DFT results

optB86b-vdW predicts that Pt2Te3 (R-3m) has an enthalpy of formation of -0.36 eV/atom.

r²SCAN gives Ti6O (P-31c) an enthalpy of formation of -0.89 eV/atom.

r²SCAN predicts that K2Se3 (Cmc21) has an enthalpy of formation of -0.95 eV/atom.

r²SCAN predicts that Ga2MoTi3 (P-3m1) has an enthalpy of formation of -0.51 eV/atom.

r²SCAN predicts that PbLi2SiO4 (I-42m) has an enthalpy of formation of -2.32 eV/atom.

r²SCAN predicts that Cu6La2P5 (I4/mmm) has an enthalpy of formation of -0.67 eV/atom.

r²SCAN predicts that Ta6Fe16Ge7 (Fm-3m) has an enthalpy of formation of -0.08 eV/atom.

r²SCAN gives Co2TaAl (Fm-3m) an enthalpy of formation of -0.50 eV/atom.

r²SCAN+rVV10 gives zincblende CdTe (F-43m) an enthalpy of formation of -0.52 eV/atom. When CdTe (F-43m) is measured, the formation enthalpy is -24.3 kcal/mol (298 K).

r²SCAN predicts that Sc4SeS3 (Cmmm) has an enthalpy of formation of -2.04 eV/atom.

r²SCAN predicts that PrOs (Pnma) has an enthalpy of formation of -0.07 eV/atom.

r²SCAN predicts that K2NHS2O6 (C2/c) has an enthalpy of formation of -1.52 eV/atom.

r²SCAN predicts that Pd7Co (I4/mmm) has an enthalpy of formation of -0.01 eV/atom.

r²SCAN gives 4H-ZnS (P63mc) an enthalpy of formation of -0.98 eV/atom. When ZnS (F-43m) is measured, the formation enthalpy is -206.1 kJ/mol.

r²SCAN gives Hf2CS MAX phase an enthalpy of formation of -1.50 eV/atom.

r²SCAN+U gives SrCu2O3 (Cmmm) an enthalpy of formation of -1.59 eV/atom.

r²SCAN predicts that CdNi3Ge2 (P6/mmm) has an enthalpy of formation of -0.21 eV/atom.

r²SCAN+U predicts that WMnLi2O6 (R3) has an enthalpy of formation of -2.16 eV/atom.

r²SCAN+rVV10 gives CaZn2O3 (Immm) an enthalpy of formation of -2.10 eV/atom.

r²SCAN+rVV10 gives TiBa2S4 (Pnma) an enthalpy of formation of -2.14 eV/atom.

r²SCAN gives MAX-phase GaNb2C an enthalpy of formation of -0.60 eV/atom.

r²SCAN gives CaLi2SiO4 (I-42m) an enthalpy of formation of -2.91 eV/atom.

r²SCAN+U+rVV10 predicts that theophrastite (NiO2H2) has an enthalpy of formation of -1.16 eV/atom. Experimentally, it has a formation enthalpy of -128.6 kcal/mol (C6 type, 298 K).

r²SCAN predicts that Li2GeVO5 (P4/nmm) has an enthalpy of formation of -2.31 eV/atom.

r²SCAN gives Hf2Co21B6 (Fm-3m) an enthalpy of formation of -0.22 eV/atom.

r²SCAN gives RhSbAs (P21/c) an enthalpy of formation of -0.56 eV/atom.

r²SCAN gives In2Ni2Th (P21/m) an enthalpy of formation of -0.39 eV/atom.

r²SCAN predicts that Sr2RuNbO6 (I4/m) has an enthalpy of formation of -2.69 eV/atom.

r²SCAN predicts that Y2BC2 (I4/mmm) has an enthalpy of formation of -0.59 eV/atom.

r²SCAN predicts that ZnHg3Te4 (I-42m) has an enthalpy of formation of -0.29 eV/atom.

r²SCANh gives BaO3 (Aea2) an enthalpy of formation of -1.45 eV/atom.

r²SCAN predicts that HgCu5Th (Pnma) has an enthalpy of formation of -0.17 eV/atom.